Simulation summary

Compound, Symmetry, Case, Functional, Remark, Mean atomic volume [Å^3/atom], experiment
Ba7Bi3O2, I4/mmm, -, DFT (r2SCAN), -, 35.5, -
CdAg3, P63/mmc, -0.75% isotropic strain within the (0001) plane, DFT (r2SCAN), -, 17.9, -
pyrite-type GeN2, -, +1% isotropic strain within the (001) plane, PET-OMAD-S (machine-learned potential), -, 8.7, -
Ti2MnCdC, P4/mmm, -, DFT (PBEsol), -, 13.4, -
CaO4, P2/m, -, r2SCAN+rVV10, -, 12.4, -
C18H10I2O2S2, P21/c, -, HSE06+D3(BJ), -, 12.7, -
ordered Mg0.25Cd0.5Hg0.25Se, P3m1, -, PBEsol+D3, -, 27.3, -
Ti3GaC, Pm-3m, +1.5% isotropic strain within the (001) plane, PET-OMat-S (machine-learned potential), -, 14.7, -
AuAlSnSe4, I-4, -, HISS, -, 26.6, -
CoNi3SiGe, P-6m2, -, PET-OMat-S (machine-learned potential), -, 11.3, -
Cd2PtSSe2, P-3m1, -, PET-OMAD-S (machine-learned potential), -, 20.0, -
GeS2 (germanium disulfide), P42/nmc, uniaxial [001] strain of +1%, PET-MAD-S 1.6+D3(BJ) (machine-learned potential), -, 22.6, unstrained GeS2 (I-42d): volume = 22.88 Å³/atom (diffraction)
BePbN2, I-42d, -, MACE-MPA-0 (machine-learned potential), -, 12.0, -
Ta2S5, Cmmm, -, DFT (r2SCAN), -, 24.6, -
Fe14AlSn, Cmmm, -, DFT (PBEsol), -, 11.6, -
Zn3Ge, Immm, -, PET-MAD-S 1.6 (machine-learned potential), -, 16.2, -
CaPbTe2, P4/mmm, -, DFT (r2SCAN), -, 33.9, -
Nb2Mo2CN3, P3m1, +1.2% uniaxial strain along [0001], MACE-MPA-0 (machine-learned potential), -, 10.7, -
LiH3N3C3Se3Cl, R3m, -, DFT (r2SCAN), -, 18.2, -
TaMoRh8, Cmmm, -2% biaxial strain in the (001) plane, DFT (PBEsol), -, 13.8, -
ZrSnTe10, Amm2, under an applied pressure of 2 GPa, r2SCAN+rVV10, -, 31.8, -
ordered GeS0.2Se0.4Te0.4, R-3m, -, MACE-MPA-0 (machine-learned potential), -, 23.8, -
PbSnSTe, P4/mmm, -, PET-MAD-S 1.6 (machine-learned potential), -, 29.9, -
ordered PtSi0.25Ge0.75, Pm, +1% isotropic strain within the (100) plane, DFT (PBEsol), -, 16.0, -
KNbS3, Amm2, -, DFT (r2SCAN), doubtful: it relaxed to a cell whose proportions differ from the given one's by over 8%, 25.0, -
Ir7Ni2, P-31m, -, DFT (r2SCAN), -, 13.5, -
Cd2Be3Se5, I-4m2, -, DFT (PBEsol), -, 21.0, -
ordered Pd5AuSe0.5S0.5, I4/mmm, -, DFT (PBEsol), -, 15.5, -
Au2HgGeTe2S2, C2, -, DFT (PBEsol), -, 26.0, -
Zr2CoRh, Cmmm, -, BEEF-vdW, -, 17.1, -
CaSe2, C2/c, -, DFT (PBEsol), -, 24.9, -
Cd3Hg3S4Te2, P3m1, -, DFT (r2SCAN), -, 28.8, -